{"formula": "ordered Mg₀.₅Cd₀.₅O", "sg": "#160", "xc": "WC", "calculated band gap [eV]": 0.7}
{"formula": "ordered MgSe₀.₄Te₀.₆", "sg": "#119", "case": "+1.6% uniaxial strain along [001], other dimensions held", "xc": "HSE06", "calculated band gap [eV]": 2.9}
{"formula": "Ca4AsTe2Cl", "sg": "I4/mmm", "xc": "HSE06", "calculated band gap [eV]": 2.4}
{"formula": "Sn₂CN₄", "sg": "#41", "xc": "DD-RSH-CAM", "calculated band gap [eV]": 3.9}
{"formula": "PtZrHfTe₆", "sg": "#156", "xc": "r²SCAN-L", "calculated band gap [eV]": 0.0}
{"formula": "ordered Sn₀.₅Ge₀.₂₅Si₀.₂₅", "sg": "#42", "xc": "r2SCAN", "calculated band gap [eV]": 0.0}
{"formula": "Ba2LuPO6", "sg": "Fm-3m", "xc": "r²SCAN0", "calculated band gap [eV]": 7.5}
{"formula": "AlNaRb₂F₆", "sg": "#164", "xc": "HSE06", "calculated band gap [eV]": 8.1}
{"formula": "Y3Pt2Zn", "sg": "P4/mmm", "case": "on the lattice of Y3Co2Zn", "xc": "HISS", "calculated band gap [eV]": 0.0}
{"formula": "Rb3PSe4", "sg": "I-43m", "xc": "vdW-DF2", "calculated band gap [eV]": 1.4}
{"formula": "SnSe₂O₆", "sg": "#14", "xc": "HSE12s+SOC", "calculated band gap [eV]": 5.2}
{"formula": "GeZr₂S₃Se₃", "sg": "#156", "case": "+1.5% biaxial strain in the (10-10) plane, other dimensions held", "xc": "HISS", "calculated band gap [eV]": 0.8}
{"formula": "BiAg₃Te₄", "sg": "#139", "case": "on the lattice of In3BiTe4", "xc": "r2SCAN", "calculated band gap [eV]": 0.0}
{"formula": "lanthanum copper oxysulfide", "sg": "#67", "xc": "HSE06", "calculated band gap [eV]": 2.4, "expt.": "LaCuOS (ZrCuSiAs type, P4/nmm): band gap 3.1 eV"}
{"formula": "Rb2PdF2Br2", "sg": "Pmm2", "xc": "evGW@r²SCAN", "calculated band gap [eV]": 5.1}
{"formula": "LiAlC2O6", "sg": "R-3", "xc": "HSE06", "calculated band gap [eV]": 6.8}
{"formula": "WC-type niobium mononitride", "case": "+2.4% shear strain between [11-20] and [0001]", "xc": "HSE06", "calculated band gap [eV]": 0.0, "expt.": "unstrained NbN (phase not stated): band gap 0 eV (a metal, no gap)"}
{"formula": "cubic BAs", "sg": "F-43m", "case": "+1% biaxial strain in the (110) plane", "xc": "LDA", "calculated band gap [eV]": 1.0, "expt.": "unstrained BAs (zincblende, F-43m): band gap 1.82 eV"}
{"formula": "potassium cyanide", "sg": "#9", "xc": "PBEsol", "calculated band gap [eV]": 5.3}
{"formula": "Mg₂CaBaSr₂P₂As₂", "sg": "#8", "xc": "r2SCAN", "calculated band gap [eV]": 1.5}
{"formula": "dilithium peroxide", "sg": "#189", "case": "at 3 GPa", "xc": "M11", "calculated band gap [eV]": 9.9, "expt.": "LiO (P63/mmc) at ambient pressure: optical gap 3.0 eV (powder, 295 K, UV/Vis diffuse reflectance)"}
{"formula": "YTeI", "sg": "#129", "xc": "HSEsol", "calculated band gap [eV]": 1.4}
{"formula": "HZnOF", "sg": "#62", "xc": "MN12-SX", "calculated band gap [eV]": 4.6, "expt.": "HZnOF (Pna21): optical gap 3.25 eV (298 K, indirect transition assumed, UV-Vis Tauc plot)"}
{"formula": "Ga₃AlIn₂P₆", "sg": "#1", "xc": "HSE06", "calculated band gap [eV]": 2.3}
{"formula": "HfTiCN", "sg": "#119", "xc": "r²SCAN+SOC", "calculated band gap [eV]": 0.0}
{"formula": "BaPtZn", "sg": "P63/mmc", "xc": "r²SCAN+D3(BJ)", "calculated band gap [eV]": 0.0}
{"formula": "zinc blende indium(III) phosphide", "case": "-1% biaxial strain in the (110) plane", "xc": "HSE06", "calculated band gap [eV]": 1.4, "expt.": "unstrained InP (sphalerite, F-43m): band gap 1.3 eV"}
{"formula": "Au₃Hf₂", "sg": "#129", "xc": "LDA (VWN)", "calculated band gap [eV]": 0.0}
{"formula": "Ga₂Ni₂MgLa", "sg": "#164", "xc": "HSE06", "calculated band gap [eV]": 0.0}
{"formula": "MoW₅N₆", "sg": "#187", "xc": "rev-vdW-DF2", "calculated band gap [eV]": 0.0}
{"formula": "CuBSe₂", "sg": "#122", "case": "on the lattice of CuBS2", "xc": "r2SCAN", "calculated band gap [eV]": 1.3}
{"formula": "Cs2CaSe2", "sg": "Ibam", "xc": "PBEsol", "calculated band gap [eV]": 2.2}